Within LDA, gold monoiodide [P6_3mc, #186] is found to have a heat of formation of -0.1 eV atom⁻¹. Measurements on AuI (P42/ncm) find a formation enthalpy of 0.2 kcal/mol (298 K).

pyrite-type platinum diphosphide [Pa-3, #205] was studied in MACE-MPA-0 (machine-learned potential), where its volume equals 16 Å3/atom. In the lab, PtP2 (Pa-3) shows a volume of 15.40 Å³/atom (diffraction).

scandium orthoaluminate [R3c, #161] (biaxial ε∥ = -1.6%, (0001) plane) was studied in PET-OMat-S (machine-learned potential), where its strain energy per atom equals 7.351 meV per atom and its average in-plane stress (tensile positive) equals -7.626 GPa.

Within PBE, a two-dimensional (2D) nanosheet of ZrSnTe4 (remark: without LO-TO splitting) is found to have a highest phonon wavenumber at q = 0 (without LO–TO splitting) of 183 cm⁻¹.

Within PET-OMat-S (machine-learned potential), TiMoSi4 [F222, #22] is found to have a volume of 14 Å3/atom.

Within PET-OMAD-S (machine-learned potential), GaVC2 [P6_3mc, #186] is found to have a heat of formation of 0.4 eV atom⁻¹.

ZrTi9Ge6 [Amm2] was studied in r²SCAN, where its lattice constant a equals 5.230 angstrom, its lattice constant b equals 13.35 angstrom, its c equals 7.518 angstrom, its ρ equals 6.063 g/cm3, its mean nearest-neighbour distance equals 2.598 angstrom and its minimum first-shell coordination distance d_min of Ge equals 2.572 angstrom.

Ga2Al2PSb3 [Pm, #6] (biaxial ε∥ = +1.5%, (001) plane) was studied in PBE0, where its calculated minimum direct energy gap equals 1.049 eV.

Li4Ag2CoO4 [P4_2/nmc, #137] was studied in PBE+U, where its heat of formation equals -1.4 eV atom⁻¹.

Within PBEsol, Hg6SeTe5 [Cm] is found to have a volume of 34 Å3/atom.

Within GFN1-xTB (tight binding), Mo3ReS8 [Imm2, #44] (remark: doubtful: it relaxed to a cell whose proportions differ from the given one's by over 8%) is found to have a volume of 18 Å3/atom.

MnSbSe2I [C2/m, #12] (AFM, alternating (001) planes) was studied in r²SCAN, where its maximum local spin moment equals 4.424 μB and its energy relative to the FM-initialized state equals -18.05 meV per Mn atom.

ScYAl4N6 [Cm, #8] was studied in PBEsol, where its electron effective mass equals 0.76 m₀.

cadmium metasilicate [C2/m, #12] (fixed HgSiO3 cell) was studied in PBE+D3(BJ), where its calculated electronic band gap equals 1.9 eV. Experimentally, unstrained CdSiO3 (P21/c) has a band gap of 5.1 eV (powder, 10 K, synchrotron UV-VUV luminescence excitation edge).

ordered Ta0.5Nb0.5 [P4/nmm, #129] was studied in MACE-MPA-0 (machine-learned potential), where its wavenumber of the lowest-lying optical phonon at the Brillouin zone centre (negative if imaginary) equals 31.34 cm⁻¹.

Within PBEsol, MgCr4O8 [F-43m] (spins alternating (001) planes) is found to have a maximum local spin moment of 2.543 μB.

Within r²SCAN, Cu2GaAlO4 [P-3m1, #164] (biaxial ε∥ = +3%, (0001) plane) (remark: without LO-TO splitting) is found to have a highest phonon wavenumber at q = 0 (without LO–TO splitting) of 776 cm⁻¹.

Al4HfZrC5 [R3m, #160] was studied in PET-OMAD-S (machine-learned potential), where its wavenumber of the lowest-lying optical phonon at the Brillouin zone centre (negative if imaginary) equals 98.57 cm⁻¹.

Ba3Pb3P4S16 [C2/m, #12] was studied in PBE, where its heat of formation equals -0.9 eV atom⁻¹.

Within HSE06, tetragonal zirconium oxide sulfide [P4/nmm, #129] (biaxial ε∥ = -1.2%, (110) plane) is found to have a calculated electronic band gap of 1.6 eV.

Within PBE, Nd2CuO4 [I4/mmm] (remark: doubtful) is found to have an average DOS within approximately ±0.2 eV of the Fermi level of 0.298 states/eV per atom and a spin polarization near EF of 49.21 %.

B2 TiCo (uniaxial strain ε = -0.75% along [111]) was studied in SCAN (remark: doubtful), where its average DOS within approximately ±0.2 eV of the Fermi level equals 1.431 states/eV per atom and its Fermi-surface average of vF equals 3.056 10⁵ m/s.

Within PBEsol, LaPrCl6 [P-6] (+1.6% biaxial strain in the (0001) plane) is found to have an εzz (z normal to the (0001) plane) of -1.341 %.

CdHgSSe [P3m1, #156] was studied in r²SCAN (remark: doubtful: it includes the strain energy of another functional's geometry), where its heat of formation equals -0.5 eV atom⁻¹.

Within HSE06@PBE, In2GaAlN4 [P3m1] is found to have a calculated electronic band gap of 1.5 eV.

Pb3SnS4 [P4/mmm, #123] (biaxial ε∥ = +2.4%, (110) plane) was studied in PBEsol, where its volume equals 26 Å3/atom.

Within rVV10, herzenbergite (tin(II) sulfide) (biaxial ε∥ = +2.4%, (100) plane) is found to have a volume of 27 Å3/atom. When unstrained SnS (Pnma) is measured, the volume is 24.19 Å³/atom (diffraction).

Within PW91, B2AsSb [P3m1, #156] (biaxial ε∥ = -0.8%, (0001) plane) is found to have a strain energy per atom of 1.925 meV per atom and an average in-plane stress (tensile positive) of -2.410 GPa.

Within PET-OMat-S (machine-learned potential), Ga2AlPAs2 [Imm2, #44] is found to have a Debye characteristic temperature from elastic data of 364.9 K.

Within r²SCAN, TaRuN2 [P-6] is found to have an average DOS within approximately ±0.4 eV of the Fermi level of 0.564 states/eV per atom.

Within PBE, TiPt3Si4 [Pm] (+3% biaxial strain in the (001) plane) (remark: doubtful: the average over energy may be far from the value at the Fermi level itself, and can even change the other way) is found to have an average DOS within approximately ±0.2 eV of the Fermi level of 0.572 states/eV per atom.

CoCu2Al6 [P-3m1, #164] was studied in PET-OMat-S (machine-learned potential), where its volume equals 16 Å3/atom.